Simulation summary

Crystal  Symmetry  System  Functional  Remark  Result  lab value
KYAg10  P6/mmm, No. 191  -1.6% axial strain in the [1-100] direction  DFT (PBEsol)  -  mean density of states in a window of roughly ±0.4 eV centred on E_F 0.410 states/eV per atom; strain energy 1.187 meV atom⁻¹; uniaxial stress (tension positive) -1.195 GPa  -
cubic AlLaO3  -  +2% axial strain in the [110] direction  DFT (PBEsol)  -  effective mass of electrons 0.51 mₑ  -
eta-AuSn4  Ccce, No. 68  (001) plane strained biaxially by +0.5%  DFT (PBEsol)  -  V/N 25 Å3/atom  unstrained AuSn4 (Aea2): volume 24.84 Å³/atom (diffraction)
ZrTi4N5  R-3m, No. 166  (10-10) plane strained biaxially by +0.8%  LAK  -  V/N 10 Å3/atom  -
W2Mo2Se7Te  P3m1, No. 156  (0001) plane strained biaxially by -4.5%  GLLB-SC  -  effective mass of electrons 0.40 mₑ  -
Al2InGaO6  P-3m1  -0.8% biaxial strain in the (0001) plane  MACE-MPA-0 (machine-learned potential)  -  strain energy 1.515 meV atom⁻¹; half-trace of the in-plane stress tensor (compression negative) -2.953 GPa  -
AlB2N2P  Cm, No. 8  under uniaxial strain of -1.5% in the [001] direction, other dimensions fixed  DFT (LDA)  -  theoretical bandgap energy 0.6 eV  -
GaAlBN3  Cmcm, No. 63  -  rev-vdW-DF2  -  effective mass of electrons 0.38 mₑ  -
Sn2CdO3  Cmm2, No. 35  -  PBE+D3(BJ)  -  density ρ 6.543 g cm⁻³; mean nearest-neighbour distance 2.195 Å; unit-cell parameter a 5.436 Å; length of lattice vector c 4.549 Å; mean distance between the cadmium site and the 4 closest atoms 2.255 Å  -
Pt3RhAl4  R3, No. 146  -  MACE-MPA-0 (machine-learned potential)  -  Voigt–Reuss–Hill shear modulus 81.20 GPa; Young's modulus (Voigt–Reuss–Hill average) 212.5 GPa; elastic constant C11 293.8 GPa; elastic constant C12 128.5 GPa; elastic constant C13 132.3 GPa; elastic constant C33 288.0 GPa  -
NbW  Cmm2, No. 35  -  DFT (PBEsol)  -  density ρ 13.96 g cm⁻³; mean nearest-neighbour distance 2.746 Å; unit-cell parameter a 3.194 Å; unit-cell edge length b 4.529 Å; length of lattice vector c 13.65 Å; mean radius of the first coordination shell around the niobium site 2.937 Å  -
Co3Sn2S2  R-3m  spins ferromagnetic  vdW-DF-cx  doubtful: the smearing may have much effect on the result  net spin moment 0.1 μB/atom  Co3Sn2S2 (shandite, R-3m): saturation moment per atom 0.124 μB (single crystal)
CdMn2ZnTe4  R3m, No. 160  +1.6% axial strain in the [11-20] direction  SevenNet-l3i5 (machine-learned potential)  -  V/N 33 Å3/atom  -
Cd3S2Te  P3m1  -  vdW-DF  without LO-TO splitting  highest-frequency Γ mode without LO–TO splitting 264 cm-1  -
MgZn2O3  P3m1, No. 156  (10-10) plane strained biaxially by -1.5%  HSE06@PBE  -  theoretical direct band gap 2.999 eV  MgZn2O3 (alloy, P63mc): band gap 3.99 eV (film, optical transmission)
cuprite (copper(I) oxide)  -  (111)-plane biaxial strain: +2.4%, cell clamped out of plane  DFT (PBEsol)  without LO-TO splitting  highest-frequency Γ mode without LO–TO splitting 609 cm-1  unstrained Cu2O (cuprite, Pn-3m): highest zone-centre phonon 605 cm⁻¹ (single crystal, infrared reflectance with Kramers-Kronig transformation)
YScAlN3  P3m1  -  DFT (LDA)  doubtful: the gap is so narrow that the bands may be inverted  effective mass of electrons 0.28 mₑ  -
Mg3ZnO4  Pm-3m  -  DFT (PBE)  -  Voigt–Reuss–Hill shear modulus 101.8 GPa; Young's modulus (Voigt–Reuss–Hill average) 250.4 GPa; total energy with respect to the P4/mmm structure -1.91 meV atom⁻¹; ν_H 0.229; longitudinal wave velocity of the polycrystalline aggregate 8.219 km s⁻¹  -
spinel zinc thioaluminate  -  -  DFT (PBEsol)  -  m_h* (harmonic average over directions) 0.599 mₑ  -
AlPb2NbO6  Pmm2, No. 25  keeping the ScPb2NbO6 lattice  DFT (LDA)  doubtful  effective mass of electrons 1.28 mₑ  -
AlBN2  R3m, No. 160  (0001) plane strained biaxially by +1%  DFT (PBEsol)  doubtful  m_h* (harmonic average over directions) 0.675 mₑ  -
CuGaBr4  P2/m  -  PBE+D3(BJ)  -  ΔH_f -0.7 eV per atom  -
Si2GeO6  C2, No. 5  (001)-plane biaxial strain: -3%, cell clamped out of plane  DFT (PBEsol)  -  theoretical bandgap energy 4.6 eV  -
NbMoN2  P-3m1, No. 164  keeping the VMoN2 lattice  DFT (PBE)  -  mean nearest-neighbour distance 2.122 Å; mean distance between the niobium site and the 6 closest atoms 2.133 Å  -
Cu2TeSe  P3m1, No. 156  -  DFT (LDA)  -  mean density of states in a window of roughly ±0.4 eV centred on E_F 0.339 states/eV per atom  -
Na5Cl4Br  I4/mmm, No. 139  -  DFT (PBEsol)  -  Voigt–Reuss–Hill shear modulus 14.44 GPa; Young's modulus (Voigt–Reuss–Hill average) 36.24 GPa; elastic constant C11 42.84 GPa; elastic constant C12 20.02 GPa; elastic constant C13 10.91 GPa  -
Sc2GaN3  P-3m1, No. 164  -  DFT (LDA)  -  V/N 10 Å3/atom  -
InGaSb2  Ima2  -  PET-OMAD-S+D3(BJ) (machine-learned potential)  -  bulk modulus B 50 GPa  -
Ba2SrSn3O9  P-3m1  -  DFT (PBE)  -  effective mass of electrons 0.14 mₑ  -
InGa3O6  Cm  -3% biaxial strain in the (010) plane  DFT (PBE)  doubtful  m_h* (harmonic average over directions) 1.243 mₑ  -
Sn2Si  Imma, No. 74  +0.5% axial strain in the [010] direction  DFT (PBE)  -  mean density of states in a window of roughly ±0.2 eV centred on E_F 0.109 states/eV per atom; strain energy 0.135 meV atom⁻¹; uniaxial stress (tension positive) 0.329 GPa  -
ScCdInC2  P-4m2, No. 115  -  DFT (PBE)  -  V/N 18 Å3/atom  -